Simulation summary

In2AlP3 [P3m1, #156] / GGA-PBEsol / a-axis lattice constant 4.058 Å / c lattice constant 9.952 Å / mass per unit volume 4.090 g/cm3 / mean nearest-neighbour distance 2.449 Å
marcasite-type RuSb2 [Pnnm], -2% biaxial strain in the (001) plane / r²SCAN / a-axis lattice constant 5.858 Å / unit-cell edge length b 6.579 Å / c lattice constant 3.253 Å / mass per unit volume 9.129 g/cm3 / mean nearest-neighbour distance 2.594 Å / shortest Ru nearest-neighbour distance 2.594 Å [measured: RuSb2 (Pnnm): a = 5.951, b = 6.674, c = 3.179 Å (X-ray diffraction, on the paper's own axes); unstrained RuSb2 (loellingite, Pnnm): density 9.18 g/cm³ (298 K)]
V2O3 [R-3m] / GGA-PBEsol / a-axis lattice constant 6.024 Å / c lattice constant 8.698 Å / mass per unit volume 2.732 g/cm3 / mean nearest-neighbour distance 1.763 Å / shortest V nearest-neighbour distance 1.763 Å / longest V–X distance (X = first-shell neighbor) 1.763 Å [measured: V2O3 (R-3c): density 4.87 g/cm³ (293 K)]
Li2TaNbO6 [R3, #146] / GGA-PBEsol / a-axis lattice constant 5.127 Å / c lattice constant 13.77 Å / mass per unit volume 6.097 g/cm3 / mean nearest-neighbour distance 1.925 Å / shortest Li nearest-neighbour distance 2.032 Å / longest Li–X distance (X = first-shell neighbor) 2.271 Å
ZrTiSiGe [Pm], at 12 GPa / LDA / a-axis lattice constant 5.045 Å / unit-cell edge length b 3.627 Å / c lattice constant 6.577 Å / mass per unit volume 6.619 g/cm3 / mean nearest-neighbour distance 2.494 Å / shortest Si nearest-neighbour distance 2.410 Å
β-gallium nitride / GGA-PBE / a-axis lattice constant 4.552 Å / mass per unit volume 5.895 g/cm3 / mean nearest-neighbour distance 1.971 Å [measured: a = 4.52 Å (β), density 6.095 g/cm³ (zincblende)]
tetragonal perovskite BTO / GGA-PBEsol / a-axis lattice constant 3.968 Å / c lattice constant 4.069 Å / mass per unit volume 6.045 g/cm3 / mean nearest-neighbour distance 2.089 Å / minimum Ti–neighbor distance d_min 1.840 Å [measured: a = 4.01 Å, density 6.017 g/cm³]
CoNi2Si6 [Immm] / GGA-PBEsol / a-axis lattice constant 3.791 Å / unit-cell edge length b 5.344 Å / c lattice constant 11.37 Å / mass per unit volume 4.970 g/cm3 / mean nearest-neighbour distance 2.308 Å
TiNb2CN2 [P3m1, #156], uniaxial strain ∥ [11-20]: +1.2% / r²SCAN / a-axis lattice constant 3.089 Å / c lattice constant 7.635 Å / mass per unit volume 7.155 g/cm3 / mean nearest-neighbour distance 2.175 Å / shortest Nb nearest-neighbour distance 2.192 Å / longest Nb–X distance (X = first-shell neighbor) 2.235 Å
zinc-blende InSb [F-43m] / GGA-PBE / a-axis lattice constant 6.636 Å / mass per unit volume 5.377 g/cm3 / mean nearest-neighbour distance 2.873 Å [measured: a = 6.479 Å (298 K), density 5778 kg/m³, or 5.778 g/cm³ (sphalerite)]
TiNbO4 [Pmn21, #31], biaxially strained by +1.2% in the (100) plane / GGA-PBEsol / a-axis lattice constant 2.920 Å / unit-cell edge length b 9.582 Å / c lattice constant 4.793 Å / mass per unit volume 5.070 g/cm3 / mean nearest-neighbour distance 1.982 Å / shortest O nearest-neighbour distance 1.925 Å
W5Mo2C7 [Cm], +3.6% uniaxial strain along [001] / r²SCAN / a-axis lattice constant 7.537 Å / unit-cell edge length b 2.889 Å / c lattice constant 13.66 Å / mass per unit volume 13.35 g/cm3 / mean nearest-neighbour distance 2.183 Å / shortest C nearest-neighbour distance 2.179 Å